Simulation summary

Formula, Space group, Case, Method, Remark, Result, lab value
MgAgSb, F-43m, at 3 GPa, PET-OMAD-S (machine-learned potential), without LO-TO splitting, highest zone-center phonon frequency 196 cm⁻¹, -
CTaV, "P3m1, #156", -, PBEsol, -, lattice constant a 2.995 Å; lattice constant c 4.699 Å; density 11.09 g/cm³; mean distance to the nearest neighbour 2.077 Å, -
rhombohedral N3Na, -, started as R-3m, vdW-DF-C09, -, hole mass (harmonic mean over directions) 2.048 m_e; elastic constant C11 35.00 GPa; elastic constant C12 14.59 GPa; elastic constant C13 22.49 GPa; elastic constant C33 105.0 GPa, -
ZnAl2O4 spinel, Fd-3m, -, PBEsol, -, volume 9.5 Å³ per atom, volume 9.44 Å³/atom (diffraction)
K, Im-3m, -2% uniaxial strain along [110], r²SCAN, -, resistivity at 300 K 3.6 μΩ cm, unstrained K (Im-3m): resistivity 6.15 μΩ cm (DC)
MoNb, "Pm-3m, #221", -, r²SCAN, without LO-TO splitting, highest zone-center phonon frequency 255 cm⁻¹, -
ScGaN2, R-3m, -, PBEsol, -, elastic constant C33 427.9 GPa; elastic constant C44 84.71 GPa; Poisson's ratio (Hill average) 0.292; longitudinal speed of sound in a polycrystal 7.914 km/s; transverse speed of sound in a polycrystal 4.290 km/s; elastic Debye temperature 655.6 K, -
As2BGa, "P-4m2, #115", -, PET-OMAD-S (machine-learned potential), -, volume 17.8 Å³ per atom, -
layered CoLiO2, -, -, PBEsol, doubtful, computed smallest direct gap 1.136 eV, -
BaSi, "Cmcm, #63", on the lattice of SrSi, PBE, doubtful, density of states within about 0.2 eV of the Fermi level 0.238 states/eV per atom, -
CLi, "Immm, #71", -0.8% biaxial strain in the (001) plane, PBEsol, -, longitudinal speed of sound in a polycrystal 7.870 km/s; transverse speed of sound in a polycrystal 4.642 km/s; elastic Debye temperature 683.8 K, -
Al5RuTa2, "P4/mmm, #123", -, PBEsol, -, formation energy -0.21 eV per atom, -
VCr3, Fm-3m, -, SevenNet-l3i5 (machine-learned potential), -, energy of mixing from V and Cr in the Im-3m structure -136.5 meV/atom, -
ordered Ga0.5Al0.5N, "R3m, #160", at 3 GPa, PBEsol+SOC, -, hole mass (harmonic mean over directions) 0.514 m_e, -
zinc-blende AlP, -, at 1.5 GPa, PET-MAD-S 1.6 (machine-learned potential), -, mean lattice thermal conductivity at 300 K 122.6 W/(m K); mean lattice thermal conductivity at 300 K with a single isotope of each element 122.6 W/(m K), "AlP (zincblende, F-43m) at ambient pressure: thermal conductivity 0.9 W/(cm K), or 90 W/(m K)"
tetragonal O3PbTi, -, -3% biaxial strain in the (001) plane, LAK, -, volume 13.9 Å³ per atom, "unstrained O3PbTi (P4mm): volume 12.62 Å³/atom (298 K, diffraction)"
BInN2, "P-4m2, #115", -, PW91+SOC, -, computed smallest direct gap 0.812 eV, -
TiNbMoAl, F-43m, -, revPBE, -, mean Fermi velocity 2.274 10⁵ m/s, -
ferroelectric LiNbO3, "R3c, #161", at 4 GPa, PBEsol, doubtful, mean electron effective mass 1.04 electron masses, -
CLi2P2, "I4/mmm, #139", -, PET-OMat-S (machine-learned potential), -, shear modulus (Hill average) 5.36 GPa; Young's modulus (Hill average) 14.83 GPa; elastic constant C11 38.32 GPa; elastic constant C12 10.41 GPa; elastic constant C13 15.91 GPa; elastic constant C33 30.94 GPa, -
Al3Pt2, "P-3m1, #164", -0.5% uniaxial strain along [0001], r²SCAN, -, "density of states within about 0.2 eV of the Fermi level 0.165 states/eV per atom; Drude plasma energy (mean over directions) 5.544 eV; Drude plasma energy (in the basal plane) 6.058 eV; Drude plasma energy (along c) 4.338 eV; resistivity times mean free path, ρλ (mean over directions) 17.22 10⁻¹⁶ Ω m²; resistivity times mean free path, ρλ (in the basal plane) 14.41 10⁻¹⁶ Ω m²", -
ScBr3, Pm-3m, -, HSE03, -, computed smallest direct gap 3.471 eV, "ScBr3 (R-3): optical gap 3.5 eV (p to d band edge, approximate, optical absorption)"
CTiW, "P3m1, #156", -, PBEsol, -, elastic Debye temperature 487.2 K, -
zinc-blende AlAs, F-43m, +1% biaxial strain in the (111) plane, MS2, -, "hole mass (harmonic mean over directions) 0.283 m_e; energy relative to the unstrained cell 2.453 meV/atom; mean in-plane stress, positive in tension 1.683 GPa", -
ordered Si0.5Sn0.5, "P6_3mc, #186", "+2.25% biaxial strain in the (0001) plane, other dimensions held", AM05, -, "energy relative to the unstrained cell 11.51 meV/atom; mean in-plane stress, positive in tension 2.988 GPa", -
clausthalite (PbSe), -, +4.5% uniaxial strain along [001], PET-OMat-S (machine-learned potential), -, "energy relative to the unstrained cell 16.26 meV/atom; uniaxial stress, positive in tension 3.561 GPa", -
ordered NiGe0.25Si0.75, "R3, #146", -, PET-OMAD-S (machine-learned potential), -, bulk modulus 169 GPa, -
fluorite CdF2, -, on the lattice of CaF2, GLLB-SC, -, mean electron effective mass 0.48 electron masses, unstrained CdF2 (Fm-3m): electron mass 0.4 m_e
cubic Laves phase LuAl2, Fd-3m, -, PBE, -, volume 19.4 Å³ per atom, -
C2HfSi, "R3m, #160", +2.4% biaxial strain in the (0001) plane, PBE, doubtful, hole mass (harmonic mean over directions) 1.502 m_e, -
hexagonal close-packed Ti, -, -1.5% biaxial strain in the (0001) plane, PBEsol, -, volume 16.4 Å³ per atom, unstrained Ti (P63/mmc): volume 17.66 Å³/atom (diffraction)
CsCl-type AgLi, "Pm-3m, #221", -, PBE+D3, -, density of states within about 0.2 eV of the Fermi level 0.287 states/eV per atom, -